Computed values

With HSE06, we obtain for Sr3Ga3N5 (space group P-1) a computed VBM–CBM gap of 2.55 eV.

Calculations on In7Zn8TiP8S8 (space group R3m) with B3LYP yield a computed VBM–CBM gap of 1.59 eV.

With r²SCAN, we obtain for Os3W (space group P63/mmc) a computed VBM–CBM gap of 0.00 eV.

With HSE06, we obtain for TiCd2O4 (space group Pbam) a computed VBM–CBM gap of 3.10 eV.

Experiment gives GaAgSe2 (I-42d) a band gap of 1.7 eV (optical absorption edge). Calculations on chalcopyrite GaAgSe2 (space group I-42d) with an optimally tuned hybrid with spin-orbit coupling yield a computed VBM–CBM gap of 1.70 eV.

When Tl2Te3 (C2/c) is measured, the band gap is 0.7 eV (single crystal, conductivity and Hall effect). Calculations on Tl2Te3 (space group Cc) with HSE06 yield a computed VBM–CBM gap of 0.74 eV.

When TiSrO3 (I4/mcm) is measured, the band gap is 3.26 eV (perovskite, single crystal, 3 K, optical absorption). Calculations on tetragonal TiSrO3 (space group I4/mcm) with DD-r2SCANH with spin-orbit coupling yield a computed VBM–CBM gap of 3.78 eV.

With HSE06+D3, we obtain for CuPtSbS2 (space group P3m1) a computed VBM–CBM gap of 0.34 eV.

Calculations on In2GeSe4 (space group I222) with r2SCANh yield a computed VBM–CBM gap of 1.96 eV.

Calculations on PtTe7Se32 (space group P1) with HSE06 yield a computed VBM–CBM gap of 0.78 eV.

Calculations on ZrCu4Te4 (space group P-43m) with r²SCAN yield a computed VBM–CBM gap of 1.47 eV.

Calculations on Mg2Te3O8 (space group C2/c) with DD-RSH-CAM with spin-orbit coupling yield a computed VBM–CBM gap of 6.09 eV.

With GW (G₀W₀@r2SCAN), we obtain for Al4Ga12P15N (space group R3m) (start: r²SCAN) a computed VBM–CBM gap of 2.10 eV.

Calculations on Al2ScGe (space group I4/mmm) with r2SCAN+rVV10 yield a computed VBM–CBM gap of 0.00 eV.

Calculations on GaAl7Ta16O48 (space group Fmmm) with HSE06 yield a computed VBM–CBM gap of 1.09 eV.

With r²SCAN, we obtain for cubic ZrO (non-spin-polarized) a computed VBM–CBM gap of 0.00 eV.

Calculations on Na2Ni2C12O12·2H2O (space group P21/c) with HSE06 yield a computed VBM–CBM gap of 4.34 eV.

With r²SCAN, we obtain for Li2Ca6Tl (space group P-62m) a computed VBM–CBM gap of 0.00 eV.

With HSE06+D3, we obtain for MnW17Se36 (space group Amm2) a computed VBM–CBM gap of 0.57 eV.

Calculations on ZnCd24Hg7Se32 (space group P-43m) with HSE06 yield a computed VBM–CBM gap of 1.14 eV.

With HSE06, we obtain for CdAg2GeTe2Se2 (space group C2) a computed VBM–CBM gap of 0.80 eV.

Calculations on InTe2 (space group C2/m) with HSE06 yield a computed VBM–CBM gap of 0.09 eV.

Calculations on AuHg4Cu8Si3Te8Se8 (space group C2) with r2SCAN+rVV10 yield a computed VBM–CBM gap of 0.00 eV.

Calculations on La2Ba2Se5 (space group Pnma) with HSE06 yield a computed VBM–CBM gap of 2.19 eV.